Calculated properties

Q: What does BLYP give for Cu2FeNi9 [P4/mmm]?
A: The computed energy gap is 0.00 eV.

Q: What does DFT-HSE06 give for CoGe2Ni2Ti [P4mm]?
A: The enthalpy of formation is -0.39 eV per atom.

Q: What does r²SCAN+rVV10 give for NbSeSi [P4/nmm]?
A: The lattice parameter a is 3.428 angstrom, the c is 9.416 angstrom, the density is 6.001 g/cc and the ⟨d_NN⟩ is 2.589 angstrom.

Task: estimate the PET-OMat-S (machine-learned potential) result for CTi3 [Cmcm].
Answer: volume 13.4 Å3/atom

Q: What does rVV10 give for C3S8 [P-1] (at 4.5 GPa) (remark: without LO-TO splitting)?
A: The ω_max(Γ) is 1412 cm-1.

Task: estimate the r²SCAN+SOC result for AsSY3 [P2_1/m].
Answer: DOS near E_F (about ±0.2 eV) 0.606 states/eV per atom

Q: What does DFT-PBEsol give for AgAuSn [F-43m]?
A: The enthalpy of formation is -0.08 eV per atom.

Q: What does r²SCAN+D3(BJ) give for H4CuO2Cl2 [Pmna] (remark: doubtful)?
A: The hole effective mass m_h* harmonically averaged over directions is 3.645 m_0.

Q: What does DFT-r2SCAN give for ordered TiBr2.5Cl0.5 [Amm2] (in the Zr2Br5Cl lattice)?
A: The magnetic moment is 0.25 μB/atom.

Task: estimate the optB86b-vdW result for Li2MnSe4Si [I-42m].
Answer: magnetic moment 0.62 μB/atom

Task: estimate the PBEsol+DMFT result for IrNi5 [P-62m] (at 8 GPa).
Answer: largest long-lived d-shell local moment in the paramagnetic state 0.263 μ_B, maximum short-time (τ = 0) d-shell moment 1.057 μ_B and quasiparticle mass renormalisation 1.687

Q: What does DFT-PBEsol give for ordered Cd0.25Zn0.75Pt [I4/mmm] (remark: without LO-TO splitting)?
A: The ω_max(Γ) is 217 cm-1.

Task: estimate the MACE-MPA-0 (machine-learned potential) result for AsFe2I [R3m].
Answer: enthalpy of formation 0.14 eV per atom

Q: What does DFT-r2SCAN give for Sc5SnSe4 [I4/m]?
A: The DOS near E_F (about ±0.2 eV) is 0.501 states/eV per atom.

Q: What does DFT-PBEsol give for Au2NiPd4Pt [I4/mmm]?
A: The magnetic moment is 0.18 μB/atom.

Task: estimate the DFT-PBEsol result for Br6In2KSc [R3] (at 6 GPa).
Answer: volume 26.4 Å3/atom

Q: What does PET-MAD-S 1.6 (machine-learned potential) give for InMgSbSn [P4mm] (-1.5% strain applied along the [001] axis)?
A: The volume is 25.4 Å3/atom.

Q: What does DFT-HSE06 give for ordered SrZr0.5Ti0.5O3 [Fm-3m]?
A: The volume is 12.9 Å3/atom.

In experiments on unstrained TiNBr (Pmmn), the volume is 18.26 Å³/atom (diffraction).
Q: What does DFT (LDA) give for titanium nitride bromide (TiNBr) [R-3m] (biaxial ε_∥ = -0.75%, (0001) plane)?
A: The volume is 15.3 Å3/atom.

Task: estimate the PET-OMat-S (machine-learned potential) result for W2RuCo5 [Amm2].
Answer: enthalpy of formation -0.07 eV per atom

Task: estimate the LAK result for BaFeO6Sc2 [R-3] (remark: doubtful: it includes the strain energy of another functional's geometry).
Answer: enthalpy of formation -2.78 eV per atom

Q: What does DFT-r2SCAN give for CSc6Si [P2/m]?
A: The volume is 22.2 Å3/atom.

Experiment gives C4H5BrN2O (P-1) a volume of 11.53 Å³/atom (293 K, diffraction).
Q: What does r²SCAN+D3(BJ) give for C4H5BrN2O [P-1]?
A: The volume is 10.9 Å3/atom.

Task: estimate the DFT-r2SCAN result for HfO4Sn [Pmn2_1] (+2% strain applied along the [001] axis).
Answer: maximum first-shell bond length around oxygen 2.093 angstrom and mean strain normal to the load axis -0.742 %

In experiments on unstrained CsMnBr3 (CsNiCl3 type, P63/mmc), the ordered moment is 3.5 μB (for Mn, 4.5 K).
Q: What does DFT-PBEsol give for cesium manganese bromide (CsMnBr3) [P6_3/mmc] (+2% biaxial strain in (0001), no Poisson relaxation) (remark: not the ground state)?
A: The largest local spin magnetic moment μ_spin is 4.374 μ_B, the MAE (positive for easy axis) is -0.027 meV atom⁻¹, the magnetocrystalline anisotropy energy density (positive for an easy axis) is -0.134 MJ/m³, the m_L (most magnetic element) is 0.011 μ_B, the strain energy per atom is 2.389 meV atom⁻¹ and the average in-plane normal stress (+ tensile, − compressive) is 0.612 GPa.

Q: What does r²SCAN+rVV10 give for Sr2CoO3H [Immm]?
A: The DOS near E_F (about ±0.2 eV) is 0.241 states/eV per atom, the degree of spin polarisation around E_F is -48.74 % and the largest local spin magnetic moment μ_spin is 1.522 μ_B.

Task: estimate the WC result for Hf2Cu2GeSiSb2 [P-4m2].
Answer: volume 18.1 Å3/atom

Q: What does MACE-MPA-0 (machine-learned potential) give for TiCoCu [Cmcm] (remark: without LO-TO splitting)?
A: The ω_max(Γ) is 237 cm-1.

Q: What does DFT-PBEsol give for Ni3Sn4 [C2/m] (-3.6% uniaxial strain along [100]) (remark: doubtful: the average over energy may be far from the value at the Fermi level itself, and can even change the other way)?
A: The DOS near E_F (about ±0.2 eV) is 0.405 states/eV per atom.

In the lab, SiO2 (P3221) shows a static permittivity of 4.5 (hexagonal, at 1 MHz).
Task: estimate the DFT-r2SCAN result for alpha-quartz SiO2 [P3221].
Answer: static dielectric constant 4.5

Task: estimate the optB88-vdW result for IrCo2RuSi4 [Pmmm].
Answer: computed energy gap 0.00 eV

Q: What does PET-OMat-S (machine-learned potential) give for AlCuSTe [I2_12_12_1] (remark: without LO-TO splitting)?
A: The ω_max(Γ) is 373 cm-1.